{"formula": "Zr4CoPd4Pb4", "sg": "P-42m, no. 111", "case": "(100) surface", "xc": "r²SCAN", "surface energy γ [J/m2]": 1.30}
{"formula": "Ca3NbO5", "sg": "P21/c, no. 14", "xc": "r²SCAN", "total magnetic moment per atom [Bohr magnetons per atom]": 0.11}
{"formula": "wurtzite ZnTe", "xc": "r²SCAN", "electronic part of the relative permittivity at the r²SCAN level": 7.64, "expt.": "ZnTe (cubic, F-43m): electronic permittivity = 7.3 (300 K)"}
{"formula": "FeAl", "sg": "P21/m", "xc": "r²SCAN", "highest magnetic moment on any atom [Bohr magnetons]": 2.53, "magnetisation μ0M [T]": 0.00, "magnitude of the spin polarization at the Fermi level [%]": 0.00, "energy advantage of parallel spin alignment over the best alternative arrangement [meV per magnetic atom]": -19, "expt.": "FeAl (Pm-3m): ordered moment = 0 μB (for Fe)"}
{"formula": "CsNaSrSi4", "sg": "P213", "xc": "HSE", "calculated electronic band gap [eV]": 2.19}
{"formula": "V3In2Sn5", "sg": "Amm2, no. 38", "xc": "r²SCAN", "formation enthalpy [eV atom⁻¹]": -0.04}
{"formula": "CmSeI", "sg": "Pmmn, no. 59", "xc": "r2SCAN+rVV10", "formation enthalpy [eV atom⁻¹]": -1.81}
{"formula": "YSc2Bi2Te", "sg": "P63/mmc, no. 194", "xc": "r²SCAN", "V/N [Å³ per atom]": 28.2}
{"formula": "ZnAl2S4", "sg": "P21, no. 4", "xc": "DD-r2SCANH with spin-orbit coupling", "smallest vertical gap relative to the band gap Eg, both from DD-r2SCANH [eV]": 0.05}
{"formula": "orthorhombic CaCl2", "sg": "Pnnm, no. 58", "xc": "r²SCAN", "density [g/cm³]": 2.19, "energy relative to competing phases [meV/atom]": -252, "cohesive energy of the solid [eV atom⁻¹]": 4.30, "expt.": "density = 2.152 g/cm³ (C35), cohesive energy = 296 kcal/mol"}
{"formula": "PdSiSe3", "sg": "C2/m", "xc": "r2SCAN+rVV10", "V/N [Å³ per atom]": 23.9}
{"formula": "FeMoO3", "sg": "P-31c, no. 163", "xc": "r2SCAN+U", "modulus of rigidity [GPa]": 85, "Young modulus [GPa]": 224}
{"formula": "CaIr2O5", "sg": "P2/m, no. 10", "xc": "r²SCAN", "density [g/cm³]": 9.15, "energy relative to competing phases [meV/atom]": 54, "cohesive energy of the solid [eV atom⁻¹]": 5.31, "density of states at the Fermi level [per eV per atom]": 0.36}
{"formula": "GeV2O4", "sg": "Fd-3m, no. 227", "xc": "HSE", "calculated minimum direct band gap [eV]": 1.96}
{"formula": "Mn3Ge2Sb8", "sg": "R-3", "xc": "r²SCAN", "V/N [Å³ per atom]": 26.0}
{"formula": "TaFe2As3", "sg": "P21/m, no. 11", "xc": "r2SCAN+rVV10", "calculated electronic band gap [eV]": 0.00}